With SG4, we obtain for SrZnO₂ (R3̄m, #166) an atomic volume of 18.7 Å^3/atom. Experimentally, SrZnO2 (Pnma) has a volume of 13.90 Å³/atom (diffraction).
Calculations on Ni9Ag2AuC3 (P-3m1) with optPBE-vdW yield an atomic volume of 11.5 Å^3/atom.
With r2SCAN+D3(BJ), we obtain for As₄SeS₃Br₄ (Cm, #8) an atomic volume of 26.3 Å^3/atom.
With SevenNet-0 (machine-learned potential), we obtain for CaPdO3 (P6322) an atomic volume of 13.9 Å^3/atom.